ZnLiSH (R-3m, #166) by r²SCAN (remark: without LO-TO splitting) => highest zone-center phonon frequency 1674 cm-1
Mg3Zn2O5 (R-3m), -0.8% biaxial strain in the (0001) plane by PBEsol => volume 9.4 Å³/atom
2H-SnS2 (P-3m1), +2.4% uniaxial strain along [11-20] by r2SCAN+D3(BJ) => lattice constant a 3.664 Å, lattice constant c 5.901 Å, density 4.360 g/cm³, mean distance to the nearest neighbour 2.553 Å, shortest distance from S to its first shell of neighbours 2.553 Å, longest distance from S to its first shell of neighbours 2.591 Å; vs experiment: unstrained SnS2 (CdI2 type, P-3m1): a = 3.646, c = 5.88 Å; unstrained SnS2 (berndtite, P-3m1): density 4.5 g/cm³ (synthetic)
Ir2VTaO8 (Immm, #71), under biaxial strain of +1% in the (001) plane by PBEsol => net magnetic moment 0.07 μB/atom
Sn3Cu2La (P6/mmm, #191) by SG4 => lowest optical phonon at the zone centre (negative if imaginary) -33.34 cm⁻¹
silver aluminum disulfide (P3m1, #156), under biaxial strain of +3% in the (0001) plane by WC => volume 18.7 Å³/atom; vs experiment: unstrained AgAlS2 (P3m1): volume 18.14 Å³/atom (diffraction)
Ga2W5Hf (P-4m2, #115) by r²SCAN => volume 15.9 Å³/atom
Bi4SOSe2Cl4 (Cm, #8), ε_[001] = +3%, uniaxial by r2SCAN+D3(BJ) => energy relative to the unstrained cell 1.516 meV/atom, uniaxial stress, positive in tension 0.615 GPa
MoNb4Ta (Cmmm, #65), ε_[100] = +2%, uniaxial by PET-OMAD-S (machine-learned potential) (remark: without LO-TO splitting) => highest zone-center phonon frequency 220 cm-1
nickel(IV) oxide (P63mc, #186), under biaxial strain of -0.75% in the (0001) plane by HSE06+D3 => volume 10.0 Å³/atom
InLaSe2 (P21, #4) by AM05 => volume 26.5 Å³/atom
Cd2YCa (Fm-3m, #225) by r²SCAN => volume 26.6 Å³/atom
ZnCoBa2N (P4/mmm, #123) by HISS+SOC => volume 23.5 Å³/atom
ZnHgCd2Te4 (P-4m2, #115) by GLLB-SC => mean electron effective mass 0.06 m_e
spinel trisilicon tetranitride, ε_[001] = +1.6%, uniaxial by HSE06 => calculated band gap 4.62 eV; vs experiment: unstrained Si3N4 (γ, spinel, Fd-3m): band gap 5.05 eV (direct)
Lu4O (Pm-3m) by PET-OMAD-S (machine-learned potential) (remark: without LO-TO splitting) => highest zone-center phonon frequency 304 cm-1